Computed values

When LaV2Al20 [Fd-3m] is calculated with PBE+D3, the formation enthalpy is -0.2 eV atom⁻¹.
When monoclinic GeIn2Na2S6 [Cc] (cell and ions relaxed in r2SCAN+rVV10) is calculated with G0W0@HSE06, the calculated E_gap is 4.2 eV. As measured, GeIn2Na2S6 (Cc) has a band gap of 3.17 eV (powder, 298 K, UV-vis diffuse reflectance).